First-principles data

According to r2SCAN, orthorhombic TiMo₂NbSi₄ [Pmm2] has a volume of 15 Å³ per atom.

According to PBE, rhombohedral ScAuO₂ [R3̄m] (pressure: 10 GPa) has a calculated smallest direct gap of 1.746 eV.

At the r2SCAN level, orthorhombic Ge₂SSe [Pmn2₁] shows a mean electron mass of 0.28 electron masses.

At the PBEsol level, rhombohedral AlSb [R3̄m] shows a density of states within about 0.2 eV of the Fermi level of 0.524 states/eV per atom and a mean Fermi velocity of 13.46 10⁵ m/s.

At the PBE level, tetragonal Ti₇C₃N₄ [I4mm] (pressure: 3 GPa) shows a calculated band gap of 0.0 eV.

According to PBE, orthorhombic Fe₂PtNi [Cmmm] (-1% uniaxial strain parallel to [001]) has a net moment of 1.6 μB per atom.

According to PBE, hexagonal Ge₃Si₃N₈ [P6̄] (ε_biax = +1.5% in the (0001) plane) has a calculated band gap of 3.0 eV.

At the LDA level, α-MoB (ε_biax = -0.8% in the (001) plane) shows an energy relative to the unstrained cell of 2.824 meV/atom and a mean in-plane stress, positive in tension of -5.575 GPa.

At the PBEsol level, orthorhombic ZrHfSi₂ [Pmmn] shows an energy of formation of -0.6 eV per atom.

When Mg0.5Zn0.5O (alloy) is measured, the band gap is 4.5 eV (film, metastable solid solution). According to HSE06, MgZnO2 [P3m1] has a calculated band gap of 3.4 eV.

At the SCAN level, cubic Sr₂CuSbO₆ [Fm3̄m] shows a net moment of 0.2 μB per atom.

According to PBEsol, luzonite-type In3GaAs4 [P-43m] (+1.5% biaxial strain in the (001) plane) has an energy relative to the unstrained cell of 2.482 meV/atom and a mean in-plane stress, positive in tension of 1.116 GPa.

According to rev-vdW-DF2, trigonal GeBi₂Sb₂Te₇ [P3m1] (ε_biax = +0.5% in the (0001) plane) has a volume of 33 Å³ per atom.

When ScPt3 (Pm-3m) is measured, the volume is 15.50 Å³/atom (diffraction). At the PBEsol level, L12 ScPt₃ [Pm3̄m] shows a volume of 15 Å³ per atom.

According to EAM (force field), Co2Ni2Cu [R-3m] (-1.5% biaxial strain in the (0001) plane) has a volume of 11 Å³ per atom.

According to PBE, CdZnTe2 [P-4m2] (+0.8% uniaxial strain along [001]) (remark: doubtful) has a mean electronic relative permittivity of 9.672 and a long-wavelength refractive index (mean over directions) of 3.110.

According to PBE, tetragonal Nb₅Ge₃ (ε_biax = +2% in the (001) plane) has a volume of 17 Å³ per atom.

According to GW (G₀W₀@PBE), SnSSe [P3m1] has a calculated smallest direct gap of 1.468 eV.

At the vdW-DF-C09 level, rhombohedral PtCoOSe [R3m] shows a lowest optical phonon at the zone centre (negative if imaginary) of 98.37 cm⁻¹.

At the RPBE level, monoclinic Ge₃Si₇ [Cm] (-2.4% uniaxial strain parallel to [010]) (remark: doubtful: the gap is so narrow that the bands may be inverted) shows a mean electron mass of 0.26 electron masses.

According to LDA, orthorhombic TaNbP₂ [Imm2] ((010) plane strained biaxially by +1%, remaining dimensions unchanged) has a mean distance to the nearest neighbour of 2.521 Å, a shortest distance from Nb to its first shell of neighbours of 2.524 Å and a longest distance from Nb to its first shell of neighbours of 2.528 Å.

According to r2SCAN, a 2D sheet of GeBi₂Se₂Te₂ (remark: doubtful) has an electron affinity of 4.4 eV.

At the optB88-vdW level, monoclinic Pb₃Ge₇ [Cm] shows a density of states within about 0.2 eV of the Fermi level of 0.125 states/eV per atom.

At the PBEsol level, orthorhombic HfZr₃O₈ [Pmm2] (-2.4% uniaxial strain parallel to [010]) shows a mean electron mass of 0.80 electron masses.